PET-OMAD-S (machine-learned potential) run on orthorhombic ordered CaAl1.5Ga2.5 (space group C222) finished: cell volume per atom = 19.5 Å³ per atom
TPSS run on L10 manganese aluminum finished: cell volume per atom = 13.0 Å³ per atom
r2SCAN meta-GGA run on rhombohedral CuInSn6 (space group R-3) finished: cell volume per atom = 25.9 Å³ per atom
PET-OMat-S (machine-learned potential) run on hexagonal NbCo2 (space group P6_3/mmc), (0001) in-plane biaxial strain of +1.6% finished: cell volume per atom = 12.9 Å³ per atom; vs measured: unstrained NbCo2 (Fd-3m): volume = 12.95 Å³/atom (diffraction)
GGA-PBEsol run on tetragonal Mn5In2Al (space group I4/mmm) finished: cell volume per atom = 13.8 Å³ per atom
SevenNet-0+D3(BJ) (machine-learned potential) run on tetragonal Ba2Ag2ZnO2Te2 (space group I4/mmm) finished: cell volume per atom = 22.0 Å³ per atom
GGA-PBEsol run on orthorhombic Fe5Pt6Pd (space group Cmmm) finished: cell volume per atom = 13.7 Å³ per atom
MS0 run on cubic PoSe3 (space group Im-3m), (001) in-plane biaxial strain of +1.5% finished: cell volume per atom = 25.9 Å³ per atom
HSE06 hybrid DFT run on cubic titanium monoantimonide (TiSb) (space group P2_13) finished: cell volume per atom = 19.2 Å³ per atom; vs measured: TiSb (P63/mmc): volume = 22.91 Å³/atom (diffraction)
HSE06 hybrid DFT run on monoclinic Ca3BeGe6 (space group Pm) finished: cell volume per atom = 22.6 Å³ per atom
GGA-PBEsol run on orthorhombic Zr3Pd2Cu (space group Cmmm) finished: cell volume per atom = 17.6 Å³ per atom
r2SCAN meta-GGA run on monoclinic ZrTa2TiO8 (space group P2/m), at p = 7.5 GPa finished: cell volume per atom = 11.5 Å³ per atom